| Compound | Space group | Case | Method | Remark | Highest Γ-point phonon frequency [cm-1] | experiment |
|---|---|---|---|---|---|---|
| GaSCl | P21/m | - | HSE06+D3 | without LO-TO splitting | 441 | - |
| Sr2LaTaO6 | R-3, #148 | - | PBEsol | without LO-TO splitting | 765 | - |
| RuCuAl | Fmmm, #69 | - | HSE06 | without LO-TO splitting | 375 | - |
| Ti3RuCd2 | P4/mmm, #123 | - | PET-OMat-S (machine-learned potential) | without LO-TO splitting | 291 | - |
| ordered Ga2Si0.5Ge1.5O7 | R-3m, #166 | - | MACE-MPA-0 (machine-learned potential) | without LO-TO splitting | 910 | - |
| MgGeO3 | P2_1/m, #11 | +3.6% equibiaxial strain in (001), other strain components zero | r2SCAN+D3(BJ) | without LO-TO splitting | 825 | unstrained MgGeO3 (R-3): highest zone-centre phonon 722 cm⁻¹ (powder, Raman and infrared spectroscopy) |
| WAs2 | P63/mmc | - | MACE-MPA-0 (machine-learned potential) | doubtful: it relaxed to a cell whose proportions differ from the given one's by over 8%; without LO-TO splitting | 280 | - |
| CuAu-type CuInS2 | - | -0.5% (001) biaxial strain | LDA | without LO-TO splitting | 321 | unstrained CuInS2 (I-42d): highest zone-centre phonon 328 cm⁻¹ (infrared spectroscopy) |
| ordered ZrTiGe0.5Si0.5 | P4mm, #99 | - | PET-OMat-S (machine-learned potential) | without LO-TO splitting | 325 | - |
| SnHgSe2 | Pmmn, #59 | - | rVV10 | without LO-TO splitting | 164 | - |
| YBS3 | C2/m, #12 | +0.75% (001) biaxial strain | PET-OMAD-S (machine-learned potential) | without LO-TO splitting | 684 | - |
| ordered In0.8Ga0.2P0.4Sb0.6 | R3m, #160 | -2% (0001) biaxial strain | PBEsol | without LO-TO splitting | 337 | - |